Computed values

PBEsol gives hexagonal Cr$_{4}$AlN$_{3}$ in P6$_{3}$/mmc a V/N of 9.7 Å3/atom.
When unstrained TiAl2 (Cmmm) is measured, the volume is 16.09 Å³/atom (diffraction). r2SCAN gives orthorhombic TiAl$_{2}$ in Cmmm ((001) plane strained biaxially by -2.4%) a V/N of 15.2 Å3/atom.
WC gives rhombohedral CuGaO$_{2}$ (copper gallium oxide) in R3m (at 3 GPa) a near-Fermi-level density of states (DOS, window half-width ≈ 0.2 eV) of 0.344 states/eV per atom and a ⟨v$_{F}$⟩ of 1.875 10⁵ m/s.
PBE+D3(BJ) gives hexagonal TiSSe in P$\bar{6}$m2 (ordered, space group P$\bar{6}$m2, 50% unlike pairs) a heat of formation of -1.13 eV/atom.
PBEsol predicts that Sn2Si3Ge5 in I-4m2 has a V/N of 23.9 Å3/atom.
PET-MAD-S 1.6 (machine-learned potential) gives trigonal ordered Hg$_{0.5}$Zn$_{0.5}$Te in P3m1 a heat of formation of -0.38 eV/atom.
PBEsol gives tetragonal SiWO$_{5}$ in I4mm (remark: doubtful) a m$_{h}$* (harmonic average over directions) of 1.315 m₀.
Measurements on TiO2 (P42/mnm) find a volume of 10.39 Å³/atom (300 K, diffraction). Buckingham (force field) predicts that TiO2(B) in C2/m has a V/N of 11.9 Å3/atom.